DFT results

At the HSE06 level, NaAuTe4 (space group P21/c, monoclinic) shows a calculated band gap of 0.41 eV.

According to r2SCAN, SrMgTiO4 (space group Aem2, orthorhombic) has an energy of formation of -3.25 eV per atom.

According to r2SCAN, LaSI (lanthanum sulfoiodide) (space group Pbca, orthorhombic) has a net moment of 0.00 μB per atom.

According to r2SCAN, Ac2MgSiO6 (space group Fm-3m, cubic) has a density of 8.57 g/cm³, an energy above competing phases of 37 meV/atom and a cohesive energy of 6.48 eV/atom.

At the r2SCAN+rVV10 level, LiTlZn2Te4 (space group I-42m, tetragonal) shows a density of 5.79 g/cm³, an energy above competing phases of 38 meV/atom and a cohesive energy of 2.69 eV/atom.

According to HSE06, Ba2AuCl2F3 (space group Cmme, orthorhombic) has a calculated least direct gap of 3.50 eV.

At the PBEsol level, Na10Ba2O7 (space group Cm, monoclinic) shows a net moment of 0.00 μB per atom.

According to PBE, NdBO3 (neodymium borate) (space group Pnma, orthorhombic) has a shear modulus of 52 GPa and a Young's modulus of 134 GPa.

At the r2SCAN level, Sr5TlAl5 (space group P-6m2, hexagonal) shows a volume of 29.2 Å³ per atom.

According to PBE, PrBO3 (praseodymium orthoborate) (space group Pna21, orthorhombic) has an energy of formation of -2.98 eV per atom.

As measured, CuGeO3 (dehydrated dioptase type, R-3) has a band gap of 3.47 eV (powder, 300 K, UV-VIS reflectance). At the r2SCAN level, orthorhombic copper metagermanate shows a calculated least direct gap of 1.98 eV.

At the HSE06 level, CsK2P (space group Fm-3m, cubic) shows a calculated band gap of 2.08 eV.